At the HSE06 level, CuNbS₅Sn in #11 shows a calculated band gap of 0.91 eV.
At the G0W0@HSE06 with spin-orbit coupling level, InGaS3 in R3m (start: HSE06) shows a calculated band gap of 2.45 eV. Measurements on InGaS3 (P61) find a band gap of 2.73 eV (imaging spectroscopic ellipsometry).
According to HSE06, F₃RbZn in #194 has a calculated band gap of 7.08 eV.
At the r2SCAN level, Pt₅Zn₃ in #65 shows a calculated band gap of 0.00 eV.
At the HSE06 level, KLi2Cu3As2 in R-3m shows a calculated band gap of 0.00 eV.
At the HSE06 level, As₂GeSi in #194 shows a calculated band gap of 0.26 eV.
According to HSE06, F₅SbSr in #57 has a calculated band gap of 6.17 eV.
According to PBE, Pd₂Sn in #194 has a calculated band gap of 0.00 eV. In experiments on Pd2Sn (C37, Pnma), the band gap is 0 eV (a metal, no gap).
According to HSE06, CaBiO2Br in I4mm has a calculated band gap of 3.25 eV.
According to r2SCAN+rVV10, B₂F₇Rb in #3 has a calculated band gap of 8.62 eV.
At the HSE06 level, BrSY in #59 shows a calculated band gap of 3.84 eV.
According to r2SCAN+rVV10, N₂SrZr in #166 has a calculated band gap of 0.60 eV.
According to HSE06, Ag₂GaInSe₄ in #82 has a calculated band gap of 1.17 eV. As measured, AgGa0.5In0.5Se2 (alloy, I-42d) has a band gap of 1.4 eV (optical transmission edge).
According to HSE06, Li2GeSe3 in Cmc21 has a calculated band gap of 2.58 eV.
At the r2SCAN level, CdCu₂Se₄Si in #31 shows a calculated band gap of 0.80 eV.
At the HSE06 level, CMg₃O₃Ti in #123 shows a calculated band gap of 0.00 eV.
At the HSE06 level, AlF₄In in #123 shows a calculated band gap of 3.94 eV.
According to an optimally tuned hybrid with spin-orbit coupling, CsHICl in P4/mbm has a calculated band gap of 6.01 eV.
According to DD-r2SCANH, Ca2TiO4 in P42/ncm has a calculated band gap of 4.48 eV.
According to HSE06, PRbSe₂ in #44 has a calculated band gap of 1.99 eV.
According to HSE06, La₂O₉Ti₃ in #165 has a calculated band gap of 3.65 eV.
According to HSE06, Cs₂H₂S in #87 has a calculated band gap of 4.03 eV.
According to HSE06, AuInO₂ in #166 has a calculated band gap of 0.99 eV.
At the DD-r2SCANH with spin-orbit coupling level, BO₃Rh in #176 shows a calculated band gap of 3.32 eV.
At the r2SCAN+rVV10 level, Cu4TiTe4 in P-43m shows a calculated band gap of 1.16 eV.
At the HSE06 level, defect stannite Ga₂Se₄Zn shows a calculated band gap of 2.09 eV. Measurements on it find a band gap of 2.44 eV (defective stannite, single crystal, 0 K, temperature-dependent optical absorption).
According to G0W0 with spin-orbit coupling, BeHI in Cmc21 has a calculated band gap of 5.98 eV.
According to evGW0, InO₆TaTi in #77 has a calculated band gap of 4.44 eV.
According to r2SCAN+rVV10, AlCdSbSe in #31 has a calculated band gap of 1.15 eV.
At the HSE06 level, AcBr₂F in #194 shows a calculated band gap of 5.27 eV.
At the r2SCAN+rVV10 level, GaH₆KSr in #216 shows a calculated band gap of 2.05 eV.
At the GW (G0W0@r2SCAN) level, Ba₄Cl₆O in #186 shows a calculated band gap of 6.74 eV.